DFT results

PBE run on fct iron platinum, P = 5 GPa finished: calculated band gap = 0.00 eV
PBEsol run on Cs₂HgGeBr₆ [P4/mmm, No. 123], biaxially strained by -2% in the (001) plane finished: strain normal to the (001) plane = 1.524 %
PBEsol run on ordered W₀.₅Mo₀.₅ [Cmmm, No. 65], uniaxial [001] strain of -0.8% finished: density of states within about 0.2 eV of the Fermi level = 0.544 states/eV per atom, mean Fermi velocity = 7.609 10⁵ m/s
PBEsol run on Ti₂S₃O [Amm2, No. 38], uniaxial [010] strain of -1.6% finished: lattice constant a = 3.280 Å, lattice constant b = 8.114 Å, lattice constant c = 7.215 Å, density = 3.595 g/cm³, mean distance to the nearest neighbour = 2.164 Å, shortest distance from O to its first shell of neighbours = 1.926 Å
MACE-MPA-0 (machine-learned potential) run on CrFe2CoNi8 [P4/mmm] finished: elastic constant C44 = 133.8 GPa
PBEsol0 run on Ba2TiSnO6 [P4/mmm], +1% biaxial strain in the (001) plane finished: calculated band gap = 3.96 eV
AM05 run on baddeleyite (zirconia), biaxially strained by +2.25% in the (001) plane finished: calculated band gap = 3.50 eV; vs experiment: unstrained ZrO2 (P21/c): band gap = 5.5 eV
PBE+D3(BJ) run on Zr₂TiSSe₅ [Cm, No. 8] finished: density of states within about 0.2 eV of the Fermi level = 0.144 states/eV per atom
r2SCAN run on rock-salt GeC [Fm-3m], -1.5% biaxial strain in the (001) plane finished: calculated band gap = 0.00 eV
r2SCAN run on NbAlN2 [P-3m1], +1.2% biaxial strain in the (0001) plane (remark: without LO-TO splitting) finished: highest zone-center phonon = 701 cm⁻¹
HSE06 run on GaAlO₃ [R3c, No. 161], same cell size and shape as InAlO₃ finished: calculated band gap = 4.44 eV; vs experiment: GaAlO3 (alloy, R-3c): band gap = 6.45 eV (film, XPS energy-loss onset)
PBE run on In2SeS, sheet, -1.2% biaxial strain in its plane (remark: without LO-TO splitting) finished: highest zone-center phonon = 271 cm⁻¹